When a neutral Ga-on-P antisite in Ga3P2Sb (I-4m2) (30-atom cell) is calculated with PBE+D3, the calculated max. energy gap near EF is 0.466 eV and the calculated energy gap between occupied and unoccupied states is 0.000 eV. Experiment gives Ga3P2Sb (alloy, F-43m) a band gap of 1.7 eV (film, spectroscopic ellipsometry).
When a neutral S vacancy (site 3 of 3) in MoSTe (Cm) (27-atom cell) is calculated with PBE0@PBE, the calculated max. energy gap near EF is 1.494 eV and the calculated energy gap between occupied and unoccupied states is 1.494 eV.
When ordered PbS0.5Te0.5 (R-3m, no. 166) is calculated with HSE06 hybrid DFT, the calculated max. energy gap near EF is 1.033 eV and the calculated energy gap between occupied and unoccupied states is 1.033 eV.
We ran HSE06 hybrid DFT on a neutral magnesium monovacancy in ordered Mg0.5Cd0.5Se (P3m1, no. 156) (36 atoms per supercell) and found that its calculated max. energy gap near EF is 1.929 eV, its calculated energy gap between occupied and unoccupied states is 0.243 eV and its highest spin magnetic moment among all atomic sites is 0.248 μB.
We ran HSE06 hybrid DFT on an atomically thin sheet of GeSb2Se2Te2 and found that its calculated max. energy gap near EF is 0.709 eV and its calculated energy gap between occupied and unoccupied states is 0.709 eV.
We ran PBE+D3(BJ) on tin on the indium site in indium phosphide (3.7% Sn substitution) and found that its calculated max. energy gap near EF is 0.322 eV and its calculated energy gap between occupied and unoccupied states is 0.000 eV. In experiments on undoped InP (F-43m), the band gap is 1.41 eV (direct).
When tellurium on the iodine site in Cu3AgI4 (P-43m, no. 215) (25% Te substitution) is calculated with GFN1-xTB (tight binding), the calculated max. energy gap near EF is 2.790 eV and the calculated energy gap between occupied and unoccupied states is 0.000 eV.
We ran r2SCAN meta-GGA on neutral aluminum on the gallium site in ordered In0.5Ga0.25Al0.25N (Pm, no. 6) (32 atoms per supercell) and found that its calculated max. energy gap near EF is 1.399 eV and its calculated energy gap between occupied and unoccupied states is 1.399 eV.
When N substituting for Se (site 4 of 4) in Hf2ZrS2Se4 (Cm) (1 in 12) is calculated with PBE+D3(BJ), the calculated max. energy gap near EF is 0.647 eV and the calculated energy gap between occupied and unoccupied states is 0.000 eV.
We ran PBEsol+D3 on KBe2BO3F2 (R32, no. 155) and found that its calculated max. energy gap near EF is 6.191 eV and its calculated energy gap between occupied and unoccupied states is 6.191 eV. Measurements on it find an optical gap of 9.7 eV (7 K, lowest).
When silicon on the gallium site in ordered Sc0.25Ga0.5Al0.25N (P-42m, no. 111) (1/8 substitution) is calculated with SCAN, the calculated max. energy gap near EF is 2.947 eV and the calculated energy gap between occupied and unoccupied states is 0.000 eV.
When a neutral selenium monovacancy (site 2 of 3) in a sheet of ordered Al0.625Ga0.375Te0.5Se0.5 (32 atoms per supercell) is calculated with HSE06@PBE, the calculated max. energy gap near EF is 1.407 eV and the calculated energy gap between occupied and unoccupied states is 1.407 eV.
When S substituting for Cl in rock-salt CsCl (Fm-3m) (1 in 16) is calculated with PW91, the calculated max. energy gap near EF is 3.876 eV and the calculated energy gap between occupied and unoccupied states is 0.000 eV. As measured, undoped CsCl (Pm-3m) has a band gap of 8.3 eV.
We ran mBJ on ordered Cd0.75Zn0.25Te0.5Se0.5 (Cmm2, no. 35) and found that its calculated max. energy gap near EF is 1.814 eV and its calculated energy gap between occupied and unoccupied states is 1.814 eV.
When a neutral oxygen monovacancy in rutile germania (P4_2/mnm, no. 136) (24 atoms per supercell) is calculated with DFT (PBE), the calculated max. energy gap near EF is 1.137 eV and the calculated energy gap between occupied and unoccupied states is 1.137 eV. When undoped GeO2 (rutile, P42/mnm) is measured, the band gap is 4.6 eV.
When gallium nitride is calculated with LAK, the calculated max. energy gap near EF is 2.748 eV and the calculated energy gap between occupied and unoccupied states is 2.748 eV. Experimentally, it has a band gap of 3.51 eV (wurtzite, 2 K).
We ran PBE0@PBE on ordered Al0.75Ga0.25N (Pm-3m, no. 221) and found that its calculated max. energy gap near EF is 3.883 eV and its calculated energy gap between occupied and unoccupied states is 3.883 eV. As measured, Al0.75Ga0.25N (alloy, P63mc) has a band gap of 5.2 eV (film, doped, 295 K, photoluminescence).
When a neutral tellurium self-interstitial in ordered Cd0.5Zn0.5Te (R3m, no. 160) (28 atoms per supercell) is calculated with r2SCAN meta-GGA, the calculated max. energy gap near EF is 1.212 eV and the calculated energy gap between occupied and unoccupied states is 1.212 eV.
We ran DFT-LDA on cesium aluminate (Fd-3m, no. 227) and found that its calculated max. energy gap near EF is 4.005 eV and its calculated energy gap between occupied and unoccupied states is 4.005 eV.
We ran GFN1-xTB (tight binding) on ordered Sn0.1Si0.4Ge0.5 (I-4, no. 82) and found that its calculated max. energy gap near EF is 0.427 eV and its calculated energy gap between occupied and unoccupied states is 0.427 eV.
When selenium on the sulfur site in demicheleite-(I) (bismuth sulfoiodide) (Pnma, no. 62) (1/8 substitution) is calculated with HSE06 hybrid DFT, the calculated max. energy gap near EF is 2.302 eV and the calculated energy gap between occupied and unoccupied states is 2.302 eV. As measured, undoped BiSI (Pnma) has a band gap of 1.59 eV.
We ran r²SCAN+D4 on spinel cadmium indate (Fd-3m, no. 227) and found that its calculated max. energy gap near EF is 1.553 eV and its calculated energy gap between occupied and unoccupied states is 1.553 eV.
We ran r2SCAN meta-GGA on a neutral Mg vacancy in MgZnO2 (R-3m) (64-atom cell) and found that its calculated max. energy gap near EF is 3.153 eV and its calculated energy gap between occupied and unoccupied states is 0.000 eV. In the lab, MgZnO2 (alloy, P63mc) shows a band gap of 4.5 eV (film).
We ran HSE06 hybrid DFT on Pb4SnSe5 (C2/m) and found that its calculated max. energy gap near EF is 0.432 eV and its calculated energy gap between occupied and unoccupied states is 0.432 eV.